[Boltzmann equation in the hybrid HSE06] Zn2TaN3 [Cmc21], temperature: 300: mean lattice thermal conductivity at 300 K by the Boltzmann equation in HSE06 = 21.86 W/(m K), lattice thermal conductivity in its worst direction at 300 K by the Boltzmann equation in HSE06 = 20.47 W/(m K), ratio of the best direction's lattice thermal conductivity to the worst's at 300 K by the Boltzmann equation in HSE06 = 1.17, mean width of the phonons, as a share of their frequency, at 300 K by the Boltzmann equation in HSE06 = 0.98 %, share of the lattice thermal conductivity that is tunnelling between modes at 300 K by the Boltzmann equation in HSE06 = 0.87 %
[Boltzmann equation in the hybrid HSE06] hexagonal perovskite Ba5Nb4O15, temperature: 300: mean lattice thermal conductivity at 300 K by the Boltzmann equation in HSE06 = 2.09 W/(m K), lattice thermal conductivity in its worst direction at 300 K by the Boltzmann equation in HSE06 = 1.58 W/(m K), ratio of the best direction's lattice thermal conductivity to the worst's at 300 K by the Boltzmann equation in HSE06 = 1.49, mean width of the phonons, as a share of their frequency, at 300 K by the Boltzmann equation in HSE06 = 3.29 %, share of the lattice thermal conductivity that is tunnelling between modes at 300 K by the Boltzmann equation in HSE06 = 25.84 %
[Boltzmann equation in the hybrid HSE06] PbZrO4 [No. 13], temperature: 300: mean lattice thermal conductivity at 300 K by the Boltzmann equation in HSE06 = 9.78 W/(m K), lattice thermal conductivity in its worst direction at 300 K by the Boltzmann equation in HSE06 = 7.56 W/(m K), ratio of the best direction's lattice thermal conductivity to the worst's at 300 K by the Boltzmann equation in HSE06 = 1.53, mean width of the phonons, as a share of their frequency, at 300 K by the Boltzmann equation in HSE06 = 1.72 %, share of the lattice thermal conductivity that is tunnelling between modes at 300 K by the Boltzmann equation in HSE06 = 3.86 %
[Boltzmann equation in the hybrid HSE06] CuGa2AsSe2 [I-4m2], temperature: 300, grain: 1: mean lattice thermal conductivity at 300 K by the Boltzmann equation in HSE06 = 8.51 W/(m K), lattice thermal conductivity in its worst direction at 300 K by the Boltzmann equation in HSE06 = 6.15 W/(m K), ratio of the best direction's lattice thermal conductivity to the worst's at 300 K by the Boltzmann equation in HSE06 = 1.58, mean width of the phonons, as a share of their frequency, at 300 K by the Boltzmann equation in HSE06 = 1.50 %, share of the lattice thermal conductivity that is tunnelling between modes at 300 K by the Boltzmann equation in HSE06 = 1.00 %, mean lattice thermal conductivity in grains of 1 nm at 300 K by the Boltzmann equation in HSE06 = 0.420 W/(m K)
[Boltzmann equation in the hybrid HSE06] Na2Sb4O11 [No. 167], temperature: 300: mean lattice thermal conductivity at 300 K by the Boltzmann equation in HSE06 = 3.86 W/(m K), lattice thermal conductivity in its worst direction at 300 K by the Boltzmann equation in HSE06 = 3.30 W/(m K), ratio of the best direction's lattice thermal conductivity to the worst's at 300 K by the Boltzmann equation in HSE06 = 1.51, mean width of the phonons, as a share of their frequency, at 300 K by the Boltzmann equation in HSE06 = 2.32 %, share of the lattice thermal conductivity that is tunnelling between modes at 300 K by the Boltzmann equation in HSE06 = 14.78 %
[Boltzmann equation in the hybrid HSE06] Ba3In2O6 [No. 139], temperature: 300: mean lattice thermal conductivity at 300 K by the Boltzmann equation in HSE06 = 1.82 W/(m K), lattice thermal conductivity in its worst direction at 300 K by the Boltzmann equation in HSE06 = 1.48 W/(m K), ratio of the best direction's lattice thermal conductivity to the worst's at 300 K by the Boltzmann equation in HSE06 = 1.35, mean width of the phonons, as a share of their frequency, at 300 K by the Boltzmann equation in HSE06 = 7.01 %, share of the lattice thermal conductivity that is tunnelling between modes at 300 K by the Boltzmann equation in HSE06 = 21.98 %
[Boltzmann equation in the hybrid HSE06] AgCuHgSiS4 [Pc], temperature: 300: mean lattice thermal conductivity at 300 K by the Boltzmann equation in HSE06 = 0.93 W/(m K), lattice thermal conductivity in its worst direction at 300 K by the Boltzmann equation in HSE06 = 0.81 W/(m K), ratio of the best direction's lattice thermal conductivity to the worst's at 300 K by the Boltzmann equation in HSE06 = 1.33, mean width of the phonons, as a share of their frequency, at 300 K by the Boltzmann equation in HSE06 = 5.43 %, share of the lattice thermal conductivity that is tunnelling between modes at 300 K by the Boltzmann equation in HSE06 = 15.41 %
[Boltzmann equation in the hybrid HSE06] Sr2TeBr2 [No. 164], temperature: 300 (remark: relaxed again to a c axis 18% longer than its try's): mean lattice thermal conductivity at 300 K by the Boltzmann equation in HSE06 = 2.18 W/(m K), lattice thermal conductivity in its worst direction at 300 K by the Boltzmann equation in HSE06 = 0.36 W/(m K), ratio of the best direction's lattice thermal conductivity to the worst's at 300 K by the Boltzmann equation in HSE06 = 8.52, mean width of the phonons, as a share of their frequency, at 300 K by the Boltzmann equation in HSE06 = 1.76 %
[Boltzmann equation in the hybrid HSE06] Ag2MgGeO4 [No. 82], temperature: 300: mean lattice thermal conductivity at 300 K by the Boltzmann equation in HSE06 = 1.02 W/(m K), lattice thermal conductivity in its worst direction at 300 K by the Boltzmann equation in HSE06 = 0.90 W/(m K), ratio of the best direction's lattice thermal conductivity to the worst's at 300 K by the Boltzmann equation in HSE06 = 1.19, mean width of the phonons, as a share of their frequency, at 300 K by the Boltzmann equation in HSE06 = 6.80 %, share of the lattice thermal conductivity that is tunnelling between modes at 300 K by the Boltzmann equation in HSE06 = 30.00 %
[Boltzmann equation in the hybrid HSE06] 2H-LiNbS2 [No. 194], temperature: 300: mean lattice thermal conductivity at 300 K by the Boltzmann equation in HSE06 = 14.72 W/(m K), lattice thermal conductivity in its worst direction at 300 K by the Boltzmann equation in HSE06 = 2.59 W/(m K), ratio of the best direction's lattice thermal conductivity to the worst's at 300 K by the Boltzmann equation in HSE06 = 8.03, mean width of the phonons, as a share of their frequency, at 300 K by the Boltzmann equation in HSE06 = 1.40 %, share of the lattice thermal conductivity that is tunnelling between modes at 300 K by the Boltzmann equation in HSE06 = 1.00 %
[Boltzmann equation in the hybrid HSE06] chalcopyrite silver aluminum disulfide, temperature: 300: mean lattice thermal conductivity at 300 K by the Boltzmann equation in HSE06 = 1.46 W/(m K), lattice thermal conductivity in its worst direction at 300 K by the Boltzmann equation in HSE06 = 1.37 W/(m K), ratio of the best direction's lattice thermal conductivity to the worst's at 300 K by the Boltzmann equation in HSE06 = 1.09, mean width of the phonons, as a share of their frequency, at 300 K by the Boltzmann equation in HSE06 = 4.22 %, share of the lattice thermal conductivity that is tunnelling between modes at 300 K by the Boltzmann equation in HSE06 = 11.62 %
[Boltzmann equation in the hybrid HSE06] gamma-Ca2SiO4 [Pnma], temperature: 300: mean lattice thermal conductivity at 300 K by the Boltzmann equation in HSE06 = 6.90 W/(m K), lattice thermal conductivity in its worst direction at 300 K by the Boltzmann equation in HSE06 = 4.99 W/(m K), ratio of the best direction's lattice thermal conductivity to the worst's at 300 K by the Boltzmann equation in HSE06 = 1.66, mean width of the phonons, as a share of their frequency, at 300 K by the Boltzmann equation in HSE06 = 1.48 %, share of the lattice thermal conductivity that is tunnelling between modes at 300 K by the Boltzmann equation in HSE06 = 6.00 %
[Boltzmann equation in the hybrid HSE06] TbVO4 [I41/amd], temperature: 300: mean lattice thermal conductivity at 300 K by the Boltzmann equation in HSE06 = 7.86 W/(m K), lattice thermal conductivity in its worst direction at 300 K by the Boltzmann equation in HSE06 = 7.16 W/(m K), ratio of the best direction's lattice thermal conductivity to the worst's at 300 K by the Boltzmann equation in HSE06 = 1.29, mean width of the phonons, as a share of their frequency, at 300 K by the Boltzmann equation in HSE06 = 2.00 %, share of the lattice thermal conductivity that is tunnelling between modes at 300 K by the Boltzmann equation in HSE06 = 5.00 %
[Boltzmann equation in the hybrid HSE06] stannite Cu2ZnSiTe4 [No. 121], temperature: 300: mean lattice thermal conductivity at 300 K by the Boltzmann equation in HSE06 = 7.20 W/(m K), lattice thermal conductivity in its worst direction at 300 K by the Boltzmann equation in HSE06 = 6.10 W/(m K), ratio of the best direction's lattice thermal conductivity to the worst's at 300 K by the Boltzmann equation in HSE06 = 1.27, mean width of the phonons, as a share of their frequency, at 300 K by the Boltzmann equation in HSE06 = 1.10 %, share of the lattice thermal conductivity that is tunnelling between modes at 300 K by the Boltzmann equation in HSE06 = 1.00 %
[Boltzmann equation in the hybrid HSE06] CaNb2O6 [Pbcn], temperature: 300: mean lattice thermal conductivity at 300 K by the Boltzmann equation in HSE06 = 3.79 W/(m K), lattice thermal conductivity in its worst direction at 300 K by the Boltzmann equation in HSE06 = 2.86 W/(m K), ratio of the best direction's lattice thermal conductivity to the worst's at 300 K by the Boltzmann equation in HSE06 = 1.95, mean width of the phonons, as a share of their frequency, at 300 K by the Boltzmann equation in HSE06 = 2.13 %, share of the lattice thermal conductivity that is tunnelling between modes at 300 K by the Boltzmann equation in HSE06 = 15.31 %
[Boltzmann equation in the hybrid HSE06] YbF2 [Fm-3m], temperature: 300: mean lattice thermal conductivity at 300 K by the Boltzmann equation in HSE06 = 4.35 W/(m K), lattice thermal conductivity in its worst direction at 300 K by the Boltzmann equation in HSE06 = 4.35 W/(m K), ratio of the best direction's lattice thermal conductivity to the worst's at 300 K by the Boltzmann equation in HSE06 = 1.00, mean width of the phonons, as a share of their frequency, at 300 K by the Boltzmann equation in HSE06 = 5.38 %, share of the lattice thermal conductivity that is tunnelling between modes at 300 K by the Boltzmann equation in HSE06 = 6.23 %
[Boltzmann equation in the hybrid HSE06] kesterite Ag2ZnGeS4 [I-4], temperature: 300: mean lattice thermal conductivity at 300 K by the Boltzmann equation in HSE06 = 1.11 W/(m K), lattice thermal conductivity in its worst direction at 300 K by the Boltzmann equation in HSE06 = 1.02 W/(m K), ratio of the best direction's lattice thermal conductivity to the worst's at 300 K by the Boltzmann equation in HSE06 = 1.14, mean width of the phonons, as a share of their frequency, at 300 K by the Boltzmann equation in HSE06 = 3.96 %, share of the lattice thermal conductivity that is tunnelling between modes at 300 K by the Boltzmann equation in HSE06 = 10.21 %
[Boltzmann equation in the hybrid HSE06] cadmium pyroborate [No. 2], temperature: 300: mean lattice thermal conductivity at 300 K by the Boltzmann equation in HSE06 = 2.37 W/(m K), lattice thermal conductivity in its worst direction at 300 K by the Boltzmann equation in HSE06 = 1.93 W/(m K), ratio of the best direction's lattice thermal conductivity to the worst's at 300 K by the Boltzmann equation in HSE06 = 1.52, mean width of the phonons, as a share of their frequency, at 300 K by the Boltzmann equation in HSE06 = 4.59 %, share of the lattice thermal conductivity that is tunnelling between modes at 300 K by the Boltzmann equation in HSE06 = 16.87 %
[Boltzmann equation in the hybrid HSE06] chalcopyrite zinc tin diphosphide, temperature: 300: mean lattice thermal conductivity at 300 K by the Boltzmann equation in HSE06 = 37.56 W/(m K), lattice thermal conductivity in its worst direction at 300 K by the Boltzmann equation in HSE06 = 36.91 W/(m K), ratio of the best direction's lattice thermal conductivity to the worst's at 300 K by the Boltzmann equation in HSE06 = 1.05, mean width of the phonons, as a share of their frequency, at 300 K by the Boltzmann equation in HSE06 = 0.36 %, share of the lattice thermal conductivity that is tunnelling between modes at 300 K by the Boltzmann equation in HSE06 = 0.53 %; vs experiment: thermal conductivity 4.2 W/(m K) (polycrystal, 300 K, flash thermal diffusivity)
[Boltzmann equation in the hybrid HSE06] Mg3Se2S [No. 9], temperature: 300: mean lattice thermal conductivity at 300 K by the Boltzmann equation in HSE06 = 12.32 W/(m K), lattice thermal conductivity in its worst direction at 300 K by the Boltzmann equation in HSE06 = 11.07 W/(m K), ratio of the best direction's lattice thermal conductivity to the worst's at 300 K by the Boltzmann equation in HSE06 = 1.22, mean width of the phonons, as a share of their frequency, at 300 K by the Boltzmann equation in HSE06 = 0.78 %
[Boltzmann equation in the hybrid HSE06] tetragonal zirconium oxide sulfide, temperature: 300: mean lattice thermal conductivity at 300 K by the Boltzmann equation in HSE06 = 17.20 W/(m K), lattice thermal conductivity in its worst direction at 300 K by the Boltzmann equation in HSE06 = 11.30 W/(m K), ratio of the best direction's lattice thermal conductivity to the worst's at 300 K by the Boltzmann equation in HSE06 = 1.78, mean width of the phonons, as a share of their frequency, at 300 K by the Boltzmann equation in HSE06 = 0.91 %, share of the lattice thermal conductivity that is tunnelling between modes at 300 K by the Boltzmann equation in HSE06 = 1.31 %
[Boltzmann equation in the hybrid HSE06] ZnIn2SnP4 [I-42m], temperature: 300: mean lattice thermal conductivity at 300 K by the Boltzmann equation in HSE06 = 39.53 W/(m K), lattice thermal conductivity in its worst direction at 300 K by the Boltzmann equation in HSE06 = 39.44 W/(m K), ratio of the best direction's lattice thermal conductivity to the worst's at 300 K by the Boltzmann equation in HSE06 = 1.01, mean width of the phonons, as a share of their frequency, at 300 K by the Boltzmann equation in HSE06 = 0.32 %, share of the lattice thermal conductivity that is tunnelling between modes at 300 K by the Boltzmann equation in HSE06 = 0.17 %
[Boltzmann equation in the hybrid HSE06] Ba3SnN [No. 14], temperature: 300 (remark: k-mesh untested): mean lattice thermal conductivity at 300 K by the Boltzmann equation in HSE06 = 0.83 W/(m K), lattice thermal conductivity in HSE06 at 300 K in the worst direction = 0.69 W/(m K), ratio of the lattice thermal conductivity in HSE06 at 300 K in the best direction to that in the worst = 1.48
[Boltzmann equation in the hybrid HSE06+D3] Si2Se [No. 63], temperature: 300: mean lattice thermal conductivity at 300 K by the Boltzmann equation in HSE06 = 18.67 W/(m K), lattice thermal conductivity in its worst direction at 300 K by the Boltzmann equation in HSE06 = 2.34 W/(m K), ratio of the best direction's lattice thermal conductivity to the worst's at 300 K by the Boltzmann equation in HSE06 = 11.48, mean width of the phonons, as a share of their frequency, at 300 K by the Boltzmann equation in HSE06 = 0.70 %, share of the lattice thermal conductivity that is tunnelling between modes at 300 K by the Boltzmann equation in HSE06 = 0.36 %